When ordered LiVSe₂.₅S₀.₅ [P1] is calculated with DFT (PBEsol) (remark: doubtful: it relaxed to a cell whose proportions differ from the given one's by over 8%), the formation energy per atom is -0.60 eV per atom. When CGe₂Si₅ [I4̄] is calculated with SevenNet-0 (machine-learned potential), the V/N is 18.1 Å3/atom. We ran HSE06+D3(BJ) on ordered Bi₂S₀.₅Se₁.₅Te [R3m] and found that its calculated minimum direct band gap is 0.877 eV and its hole effective mass (harmonic mean over directions) is 0.191 m_0. We ran r2SCAN+SOC on Br₃FHRb₅ [Cm] and found that its V/N is 34.8 Å3/atom. When Y3Zn2CdIn6 [C2/m] (+2% uniaxial strain along [010]) is calculated with r2SCAN meta-GGA, the density of states N(E) averaged over approximately EF ± 0.4 eV is 0.342 states/eV per atom, the energy relative to the unstrained structure is 2.811 meV/atom and the uniaxial stress σ (positive in tension) is 1.972 GPa. When BiGa₄P₃ [R3m] is calculated with DFT (PBEsol) (remark: without LO-TO splitting), the top zone-centre optical mode is 355 1/cm. We ran DFT-LDA on AgGeSn [F4̄3m] and found that its calculated energy gap is 0.00 eV. We ran r2SCAN meta-GGA on CdMg₂Sn₂Te₅ [R3m] (remark: without LO-TO splitting) and found that its top zone-centre optical mode is 256 1/cm. When ordered Sc₀.₂₅Al₀.₇₅N [R3m] (+1.5% biaxial strain in the (0001) plane) is calculated with r2SCAN+D3(BJ)-ATM, the V/N is 11.6 Å3/atom. When FeGa₂Se₄ [I4̄2m] is calculated with HSE06 hybrid DFT, the V/N is 24.7 Å3/atom. When ordered AlP₀.₅Sb₀.₅ [Pmc2₁] is calculated with WC, the V/N is 24.4 Å3/atom. We ran N12-SX on beta1-AlCu₃ and found that its density of states N(E) averaged over approximately EF ± 0.2 eV is 0.218 states/eV per atom and its average Fermi velocity is 14.29 10⁵ m/s. When reidite (O₄SiZr) is calculated with r2SCAN meta-GGA, the lowest optical-branch frequency at the BZ center (negative for an imaginary mode) is 200.0 1/cm, the average electronic part of the relative permittivity is 4.227, the n_avg (long-wavelength limit, mean over directions) is 2.056 and the double refraction (ne − no) is -0.011. Measurements on O4SiZr (phase not stated) find an electronic permittivity of 3.8 (refractive index squared) and a refractive index of 1.96 (mean index). Measurements on O4SiZr (zircon, I41/amd) find a size of the birefringence of 0.059 (high-type zircon). When CN₄Nb₃Ti₂ [P6̄m2] is calculated with HSE06 hybrid DFT, the calculated energy gap is 0.00 eV. When post-perovskite CaO₃Sn is calculated with PET-OMAD-S (machine-learned potential), the V/N is 12.1 Å3/atom. Measurements on CaO3Sn (Pm-3m) find a volume of 10.97 Å³/atom (diffraction). When AsGa₂InSb₂ [Imm2] is calculated with N12, the V/N is 28.5 Å3/atom. When CaIr2BP [I4mm] is calculated with optB86b-vdW, the V/N is 14.7 Å3/atom. We ran TM on Cd₃SSe₂ [Cm] and found that its V/N is 27.4 Å3/atom. When GaNi [Cmcm] (on the lattice of NbGa) is calculated with r2SCAN meta-GGA (remark: without LO-TO splitting), the top zone-centre optical mode is 176 1/cm. When CrW2 [C2/m] (on the lattice of VW2) is calculated with TPSS, the density of states N(E) averaged over approximately EF ± 0.2 eV is 0.589 states/eV per atom. When Si-III (+1% biaxial strain in the (111) plane, other dimensions held) is calculated with GFN1-xTB (tight binding), the energy relative to the unstrained structure is 1.958 meV/atom and the avg. in-plane stress (+ = tension) is 1.481 GPa. When Mo₂W [Cmme] (on the lattice of NbMo2) is calculated with r2SCAN meta-GGA, the λ is 0.386 and the electronic mean free path at T = 300 K is 12.17 nm. We ran HSE06 hybrid DFT on Pd3Cu5 [Cmmm] (+1.6% uniaxial strain along [001]) (remark: doubtful: it relaxed to a cell whose proportions differ from the given one's by over 8%) and found that its V/N is 13.2 Å3/atom. We ran DFT (PBEsol) on cristobalite-type AlO₄P [I4̄] (-3% biaxial strain in the (001) plane, other dimensions held) and found that its energy relative to the unstrained structure is 3.816 meV/atom and its avg. in-plane stress (+ = tension) is -1.220 GPa. We ran SevenNet-0 (machine-learned potential) on Au₃MgMnSn [R3m] (remark: not the ground state) and found that its V/N is 19.6 Å3/atom. We ran PET-MAD-S 1.6 (machine-learned potential) on CdF₆LiRb [P312] and found that its VRH shear modulus G is 11.40 GPa, its Hill Young's modulus EH is 29.69 GPa, its c11 is 41.88 GPa, its c12 is 19.95 GPa, its c13 is 15.54 GPa and its c33 is 39.77 GPa. We ran HSE06 hybrid DFT on AgBaS₂SeY [Cmcm] and found that its lowest optical-branch frequency at the BZ center (negative for an imaginary mode) is 32.65 1/cm. We ran DFT (PBEsol) on AuIn₂Pd₅ [I4/mmm] and found that its lowest optical-branch frequency at the BZ center (negative for an imaginary mode) is 54.59 1/cm, its 300 K lattice-scattering resistivity in the basal plane is 11.80 μΩ-cm, its phonon contribution to the c-axis resistivity at 300 K is 8.517 μΩ-cm, its λ is 0.155 and its electronic mean free path at T = 300 K is 17.61 nm. We ran DFT (PBEsol) on Ni₃PdSi₄ [Amm2] (-1% biaxial strain in the (100) plane) and found that its λ is 0.245 and its electronic mean free path at T = 300 K is 13.09 nm. We ran PET-MAD-S 1.6 (machine-learned potential) on C₄Ge₂PbSn₅ [P1] and found that its formation energy per atom is 0.72 eV per atom. When Ge₂Ta [P6₂22] is calculated with r2SCAN+SOC, the density of states N(E) averaged over approximately EF ± 0.2 eV is 0.345 states/eV per atom. We ran DFT (PBEsol) on CuTe₄Zn₃ [P4̄3m] (+2% biaxial strain in the (110) plane, other dimensions held) and found that its lowest optical-branch frequency at the BZ center (negative for an imaginary mode) is 57.75 1/cm.